ZnTh2HfP2N8 (C2) by GGA-PBEsol => volume per atom 12.2 Å³ per atom
RbCu4S4 (I4/m) by r²SCAN => volume per atom 19.0 Å³ per atom
RbCuO2 (Cmcm), spin-paired calculation by r²SCAN => volume per atom 19.4 Å³ per atom [measured: RbCuO2 (Cmcm): volume = 19.50 Å³/atom (diffraction)]
Li3BiO4 (C2/m) by r²SCAN => volume per atom 10.2 Å³ per atom
RbTl4Br5 (P3m1) by r²SCAN => volume per atom 40.5 Å³ per atom
Ti2Co5Be3 (R-3m) by r²SCAN => volume per atom 10.2 Å³ per atom
CoPO4 (Cmcm) by r2SCAN+U => volume per atom 10.6 Å³ per atom
Cs2KP (P63/mmc) by r2SCAN+rVV10 => volume per atom 40.5 Å³ per atom
Fe2O3 (C2/c) by r2SCAN+U => volume per atom 10.7 Å³ per atom [measured: Fe2O3 (R-3c): volume = 10.09 Å³/atom (diffraction)]
Sr3Fe2O4Cl2 (I4/mmm) by GGA-PBE => volume per atom 16.5 Å³ per atom
CuU3N6 (P21/m) by r²SCAN => volume per atom 12.5 Å³ per atom
NiAs-type MgPo (P63/mmc) by r²SCAN => volume per atom 28.9 Å³ per atom